Computed values

r2SCAN meta-GGA predicts that Pt substituting for Ni in ZrNiBi in F-43m (1 in 8) has a substitutional energy of -0.74 eV. PBEsol+DMFT predicts that Mn2BaC2 in I4/mmm has a largest persistent d-electron local moment in the paramagnet of 0.672 μ_B, an instantaneous d-shell moment (maximum over sites) of 1.964 μ_B and a quasiparticle mass enhancement factor m*/mb of 1.822. vdW-DF-cx predicts that the I_Te defect (site 1 of 2) in Zn2Cd2SeTe3 in C2 (1 in 12) has a theoretical widest DOS gap near the Fermi level EF of 0.683 eV and a theoretical ε(lowest unoccupied) − ε(highest occupied) of 0.000 eV. DFT (PBEsol) gives Al2Ni3PdHf2 (11-20) in P3m1 (4.1 Å film) a γ_surf of 2.11 J m⁻². PET-MAD-S 1.6 (machine-learned potential) gives Pd3NbZr4 (110) in P4/mmm (12.0 Å film) a γ_surf of 1.67 J m⁻². HSE06 hybrid DFT predicts that Sc8AsP5S2 in Immm has a density of electronic states g(E) within roughly 0.4 eV on either side of the Fermi level of 0.200 states/eV per atom. HSE06 hybrid DFT predicts that a (100) film of Pd4Au4Bi (about 9 Å thick (on the ordered crystal's own axes), with Cu for the outermost Au) has a theoretical energy gap of 0.00 eV. HSE06 hybrid DFT predicts that the C_O defect (next to 3 Al and 1 Ti) in pseudobrookite-type TiAl2O5 (1 in 30) has a lattice parameter along the a axis of 3.600 Å, a b-axis lattice constant of 9.370 Å, a lattice constant c of 9.723 Å, a mean dopant–neighbour distance over the 4 closest atoms of 2.141 Å and a change in cell volume per atom of 1.474 %. DFT (PBEsol) gives the V_Cu^{0} defect in GaCuSiSe4 in I-4 (35-atom cell, from the pure elements) a formation energy of 0.87 eV. MS-PBEl gives RhLaP in I41md a density of electronic states g(E) within roughly 0.2 eV on either side of the Fermi level of 0.545 states/eV per atom. r2SCAN meta-GGA gives the P_S defect (site 5 of 5) in Zn2Cd3S5 in R3m (20% P) a theoretical widest DOS gap near the Fermi level EF of 1.038 eV and a theoretical ε(lowest unoccupied) − ε(highest occupied) of 0.000 eV. DFT-LDA gives NbTaTl4Rb2Se8 in P-42m (remark: doubtful: the cell and its end members may not have kept one structure) an energy relative to the composition-weighted average of RbTl2NbSe4 and RbTl2TaSe4 in their I-42m forms of 0.057 meV atom⁻¹. r2SCAN meta-GGA gives InAuZr (10-10) in P-62m (12.4 Å film) a work function φ of 4.00 eV. DFT (PBEsol) gives a slab cut parallel to the (100) plane of CuAu5 (about 10 Å thick) a lattice parameter along the a axis of 4.073 Å, a b-axis lattice constant of 11.98 Å, a mean nearest-neighbour distance of 2.742 Å and a thickness d from the bottommost to the topmost atom of 7.975 Å. DFT-LDA gives a neutral S vacancy (site 3 of 5) in a sheet of Sn2PtS5Se (27-atom cell) a theoretical widest DOS gap near the Fermi level EF of 0.744 eV and a theoretical ε(lowest unoccupied) − ε(highest occupied) of 0.744 eV. r2SCAN meta-GGA gives Ag3AuIn4O8 in R-3m a heat of formation of -1.24 eV atom⁻¹. r2SCAN meta-GGA gives AlSiP3 in Pnma a lattice parameter along the a axis of 5.881 Å, a b-axis lattice constant of 9.883 Å and a lattice constant c of 6.103 Å. Measurements on it find a = 5.861, b = 9.872, c = 6.088 Å (diffraction, on the paper's own axes). r2SCAN meta-GGA gives Ti2ZrHfGe2 in Fmm2 a density of electronic states g(E) within roughly 0.4 eV on either side of the Fermi level of 0.882 states/eV per atom and an energy relative to the composition-weighted average of HfTiGe and ZrTiGe in their I4/mmm forms of 1.249 meV atom⁻¹. r2SCAN meta-GGA predicts that CrSc2F8 in C2/m has an average volume per atom of 12.7 Å³/atom. DFT (PBEsol) predicts that the Ag_Ti defect in NiTi3Zr3Sb2 in P31m (1 in 9) has a density of electronic states g(E) within roughly 0.4 eV on either side of the Fermi level of 0.917 states/eV per atom. BLYP predicts that the Hf_Ru^{0} defect in NiRuHfSi2 in I-4m2 (25-atom cell, from the pure elements) (remark: doubtful: it includes the strain energy of another functional's geometry) has a formation energy of 2.42 eV. optB88-vdW predicts that a (11-20) film of SrAl (about 9 Å thick, with Ga for the outermost Al) has a theoretical energy gap of 0.00 eV. PBEsol+SOC gives GaCuU in P63/mmc (remark: doubtful) a density of electronic states g(E) within roughly 0.2 eV on either side of the Fermi level of 2.409 states/eV per atom and a maximum local spin moment of 0.001 μ_B. DFT (PBEsol) gives Nb16Y2C9 in C2/m (middle pair) (remark: doubtful) an E(pair) − E(isolated defects) of -0.155 eV.